DFT results

formula & symmetry & system & measured & theory & remark & computed E$_{g}$ [eV] \\
\hline
Ga$_{2}$Co$_{2}$Lu & #139 & - & - & r2SCAN meta-GGA & - & 0.00 \\
Ti$_{2}$HfScN$_{4}$ & #10 & - & - & r2SCAN meta-GGA & - & 0.00 \\
In$_{3}$Sc$_{4}$Se & #65 & same cell size and shape as Sc$_{4}$In$_{3}$Te & - & HSE06 hybrid DFT & - & 0.00 \\
Ga$_{4}$Co$_{2}$Fe & #139 & ε$_{biax}$ = +1.2% in the (001) plane & - & DFT (PBEsol) & - & 0.00 \\
C$_{2}$H$_{2}$Cl$_{4}$ & #14 & at 1 GPa & - & PBEsol+D3(BJ) & - & 5.07 \\
Zr$_{3}$HfLi$_{2}$N$_{6}$ & #8 & - & - & HSE06 hybrid DFT & - & 2.84 \\
Li5AgCu & Imm2 & - & - & DFT (PBEsol) & - & 0.00 \\
SnTiZrS$_{6}$ & #146 & ε$_{biax}$ = +1% in the (0001) plane & - & HSE12s & - & 1.23 \\
W$_{2}$BiCuO$_{8}$ & #1 & - & band gap 1.8 eV (powder, UV-visible absorption) & evGW0@PBEsol & - & 2.53 \\
HgHfN2 & P3m1 & - & - & r2SCAN meta-GGA & - & 0.55 \\
Ba2FeF6 & I4/mmm & spins alternating (101) planes & - & HSE06 hybrid DFT & - & 4.11 \\
TaYN$_{2}$O & #99 & - & TaYN2O (alloy, Pnma): band gap 2.1 eV (diffuse reflectance) & HSE06 hybrid DFT & - & 2.40 \\
P & R-3m & at 6 GPa & P (orthorhombic layered black phosphorus, Cmce) at ambient pressure: band gap 0.3 eV (electrical measurements) & HSE06+D3 & - & 0.88 \\
BeCu4S5 & R3m & - & - & PBEsol+DMFT & - & 0.00 \\
Cd$_{5}$OTe$_{4}$ & #119 & uniaxial [001] strain of -1.2% & - & GW (G0W0@r2SCAN) & - & 1.32 \\
Ir$_{2}$C & #58 & - & - & HSE06 hybrid DFT & - & 0.00 \\
MnBr$_{3}$ (manganese(III) bromide) & #148 & spin-restricted & - & DFT-LDA & - & 0.00 \\
Ca$_{2}$KCsSb$_{2}$ & #99 & - & - & DD-RSH-CAM & - & 2.42 \\
Rh$_{4}$LaCaGe$_{4}$ & #123 & - & - & HSEsol & - & 0.00 \\
AlGaAs$_{2}$ & #12 & - & - & HSE06 hybrid DFT & - & 0.80 \\
VCsN$_{2}$ & #227 & uniaxial [110] strain of -1% & - & revTPSS & - & 0.64 \\
Bi$_{2}$Ba$_{3}$O$_{7}$ & #139 & - & - & HSE06 hybrid DFT & - & 0.00 \\
Ga$_{4}$Se$_{3}$S & #186 & uniaxial [1$\bar{1}$00] strain of +1.2% & - & HSE06+D3(BJ) & - & 1.89 \\
CoBaC$_{2}$O$_{6}$ & #166 & alternating spin-up and spin-down (10$\bar{1}$0) planes & - & HSE12s & doubtful: the cells may be in different spin or electronic states, so their differences needn't come from the stated change & 6.00 \\
In3Ga4Sb4As3 & R3m & +1.2% biaxial strain in the (0001) plane & - & HSE06 hybrid DFT & - & 0.00 \\
LiRbSe & #129 & uniaxial [100] strain of +1.2% & - & PBE0@PBE & - & 4.08 \\
CrMo$_{2}$Si$_{6}$ & #21 & - & - & HSE06 hybrid DFT & - & 0.59 \\
B-Ta2O5 & C2/c & +2% biaxial strain in the (100) plane & unstrained Ta2O5 (phase not stated): band gap 4.1 eV (approximate value) & evGW@r2SCAN & - & 5.35 \\
Na5AgAs2S8 & Pm & - & - & mBEEF & - & 2.17 \\
In$_{2}$La$_{4}$O & #139 & - & - & r2SCAN meta-GGA & - & 0.00 \\
TiCuFeAl & F-43m & - & - & HSE06 hybrid DFT & - & 0.00 \\
Au3InSb2 & Cmcm & +2% uniaxial strain along [100], other dimensions held & - & WC & - & 0.00 \\